We ran PET-OMat-S (machine-learned potential) on Pt₅PdGe₂Si [Amm2, no. 38] (+1.5% [010] uniaxial strain) and found that its energy relative to the unstrained structure is 1.214 meV/atom and its uniaxial stress (tension positive) is 1.602 GPa.
When TaNbO5 [P2/m] is calculated with DFT-PBE (remark: doubtful), the m_e* is 0.42 m_e.
When Sc₂InGaO₆ [P3̄m1, no. 164] ((0001) biaxial strain, ε = -2%) is calculated with DFT-PBEsol, the static dielectric constant κ is 30.
When a freestanding sheet of TiOCl is calculated with DFT-PBE, the density of electronic states g(E) within roughly 0.2 eV on either side of the Fermi level is 0.554 states/eV per atom.
We ran DFT-PBEsol on AgAlS₂ [P3m1, no. 156] (-1% [11̄00] uniaxial strain) and found that its V/N is 18 Å³ per atom. In the lab, unstrained AgAlS2 (P3m1) shows a volume of 18.14 Å³/atom (diffraction).
When Zr₃Si₃N₈ [Imm2, no. 44] (at the lattice parameters of Ge₃Si₃N₈) is calculated with DFT-PBE (remark: doubtful), the static dielectric constant κ is 31.
We ran DFT-PBE on CsRbH₂ [P4/mmm, no. 123] and found that its lowest zone-center optical phonon frequency (negative if imaginary) is 44.48 1/cm, its average electronic part of the relative permittivity is 2.916, its direction-averaged n(0) is 1.708 and its birefringence Δn (n_e − n_o) is -0.006.
We ran DFT-PBE on Nb₂CN [Pmmm, no. 47] (+1.5% [010] uniaxial strain) and found that its lattice constant a is 3.121 angstrom, its b is 6.406 angstrom, its unit-cell edge length c is 8.910 angstrom, its crystallographic density D_x is 7.899 g/cm³, its average nearest-neighbor distance ⟨d_NN⟩ is 2.207 angstrom and its minimum first-shell coordination distance d_min of C is 2.183 angstrom.
When LiNiSn₂ [P3̄m1, no. 164] is calculated with DFT-PBEsol, the formation energy per atom is -0.2 eV atom⁻¹.
When Co₉Cu₅ [P3m1, no. 156] is calculated with DFT-PBEsol, the density of electronic states g(E) within roughly 0.4 eV on either side of the Fermi level is 0.884 states/eV per atom, the spin polarization near the Fermi level is -53.46 % and the largest local spin magnetic moment μ_spin is 1.639 μ_B.
When famatinite Ga₃AlAs₄ is calculated with DFT-r2SCAN (remark: without LO-TO splitting), the ω_max(Γ) is 362 1/cm.
We ran DFT-r2SCAN on cotunnite-type MgH₂ and found that its relative energy (rutile phase = 0) is 95.12 meV/atom.
When cubic GeTe is calculated with PBE+SOC, the modulus of rigidity (Hill average) is 40.34 GPa, the Hill-averaged Young's modulus is 94.87 GPa, the C11 is 145.6 GPa, the C12 is 0.39 GPa and the C44 is 26.63 GPa. Experiment gives GeTe (R3m) a shear modulus of 20 GPa (resonant ultrasound spectroscopy at room temperature) and a Young's modulus of 50.9 GPa (resonant ultrasound spectroscopy at room temperature).
We ran PBE+D3(BJ) on BiGaSe₂Te [R3m, no. 160] and found that its V/N is 27 Å³ per atom.
When CaY [Pm3̄m, no. 221] is calculated with vdW-DF-cx, the density of electronic states g(E) within roughly 0.2 eV on either side of the Fermi level is 1.589 states/eV per atom and the avg. Fermi velocity v_F is 2.417 10⁵ m/s.
We ran mBJ on Ca₆SnO₈ [Fm3̄m, no. 225] and found that its calculated direct gap E_g,dir is 5.629 eV.
When Mn₂SeTe [P3m1, no. 156] is calculated with DFT-PBEsol (remark: not the ground state), the avg. Fermi velocity v_F is 1.641 10⁵ m/s and the largest local spin magnetic moment μ_spin is 4.234 μ_B.
When BiCu₂Sn [Pmmn, no. 59] is calculated with DFT (LDA), the density of electronic states g(E) within roughly 0.2 eV on either side of the Fermi level is 0.387 states/eV per atom.
When 2H-CuScO2 [P63/mmc] (-3% biaxial strain in the (0001) plane) is calculated with DFT-PBE (remark: doubtful), the hole effective mass (harmonic mean over directions) is 1.750 m_e.
We ran DFT-PBEsol on BaSrTi₂O₆ [P4/mmm, no. 123] (remark: doubtful: the cells may differ in a second way, such as a distortion that only some of them made, so their differences needn't come from the stated change) and found that its V/N is 12 Å³ per atom.
When SnMoS₃Te [P3m1, no. 156] is calculated with DFT (LDA), the V/N is 21 Å³ per atom.
We ran DFT-PBEsol on Hf₄AlN₃ [P6₃/mmc, no. 194] (at the lattice parameters of Ti₄AlN₃) and found that its density of electronic states g(E) within roughly 0.4 eV on either side of the Fermi level is 0.193 states/eV per atom.
When Sc2AgGeN4 [P-6m2] is calculated with SevenNet-0 (machine-learned potential), the modulus of rigidity (Hill average) is 36.47 GPa, the Hill-averaged Young's modulus is 101.4 GPa, the C11 is 204.0 GPa, the C12 is 162.4 GPa, the C13 is 110.9 GPa and the C33 is 206.3 GPa.
We ran LDA+U on Sr2CuO2Br2 [I4/mmm] and found that its density of electronic states g(E) within roughly 0.2 eV on either side of the Fermi level is 0.123 states/eV per atom.
We ran DFT-r2SCAN on hcp Y [P63/mmc] (-1.5% uniaxial strain along [11-20]) (remark: without LO-TO splitting) and found that its ω_max(Γ) is 158 1/cm.
We ran PET-MAD-S 1.6 (machine-learned potential) on PbSn [P6₃/mmc, no. 194] and found that its lowest zone-center optical phonon frequency (negative if imaginary) is 40.02 1/cm.
We ran DFT-PBEsol on Ag₆AlAs [Pmm2, no. 25] and found that its density of electronic states g(E) within roughly 0.2 eV on either side of the Fermi level is 0.279 states/eV per atom.
We ran DFT (LDA) on MgCuO₂ [P3m1, no. 156] (ordered, space group P3m1, 25% unlike pairs) and found that its density of electronic states g(E) within roughly 0.4 eV on either side of the Fermi level is 0.593 states/eV per atom and its largest local spin magnetic moment μ_spin is 0.002 μ_B.
When GaSb ((111) biaxial strain, ε = -4.5%) is calculated with CHGNet 0.3.0+D3(BJ) (machine-learned potential), the energy relative to the unstrained structure is 8.275 meV/atom and the mean in-plane stress (negative in compression) is -1.327 GPa.
We ran PBE0@PBE on Pb₂GaNbO₆ [P4/mmm, no. 123] (at the lattice parameters of Pb₂InNbO₆) and found that its calculated energy band gap is 3.7 eV.
When zincblende SiGe is calculated with DFT (LDA), the modulus of rigidity (Hill average) is 62.58 GPa and the Hill-averaged Young's modulus is 151.1 GPa.
When Sc₂O₂Te [I4/mmm, no. 139] (-2% [001] uniaxial strain) is calculated with DFT-PBE, the V/N is 16 Å³ per atom.